First-principles data

| Compound | Symmetry | Case | Method | Remark | Enthalpy of formation [eV/atom] | lab value |
|---|---|---|---|---|---|---|
| tetragonal NbMoCo6 | P4/mmm | - | RPBE | doubtful: it includes the strain energy of another functional's geometry | -0.07 | - |
| HfTi3Si4 | Pm | Pm order with 30% unlike pairs | DFT (PBE) | - | -0.77 | - |
| orthorhombic CdSn5Se6 | Pmm2 | - | DFT (LDA) | doubtful: it includes the strain energy of another functional's geometry | -0.44 | - |
| YLuSi2O7 | C2/c | - | MACE-MPA-0 (machine-learned potential) | - | -3.42 | - |
| tetragonal ordered Mg0.5Zn0.5Au3 | P4/mmm | - | DFT (LDA) | doubtful: it includes the strain energy of another functional's geometry | -0.27 | - |
| tetragonal Zr2PtZn | P4mm | - | MACE-MPA-0 (machine-learned potential) | - | -0.55 | - |
| trigonal Ni2CuAl | P3m1 | - | DFT (PBE) | - | -0.34 | Ni2CuAl (alloy, Pm-3m): formation enthalpy -155.6 kJ/mol (high-temperature direct reaction calorimetry) |
| rhombohedral NaTi2Ni6O13 | R-3 | - | PBE+U | - | -1.72 | - |
| AgAlW2O8 | P2/c | - | DFT (r2SCAN) | - | -2.27 | - |
| tetragonal CdSnZnO3 | P4mm | - | DFT (LDA) | - | -1.10 | - |
| orthorhombic Sc2GaYN4 | Imm2 | - | DFT (PBE) | doubtful: it includes the strain energy of another functional's geometry | -1.50 | - |
| orthorhombic ordered Ta0.5Nb0.5P | Pmm2 | - | DFT (PBE) | - | -1.00 | - |